At the PBE0@PBE level, beta-Ga₂O₃ shows a theoretical lowest direct bandgap of 4.749 eV. In the lab, it shows a smallest direct gap of 4.9 eV (β, ARPES).

According to HSE06@PBE, a 2D sheet of BN (space group P-6m2, No. 187) (3-layer slab) has a theoretical lowest direct bandgap of 5.929 eV. As measured, BN (hexagonal (h-BN), P63/mmc) has a smallest direct gap of 6.45 eV (film, doped, 300 K, photocurrent excitation spectroscopy).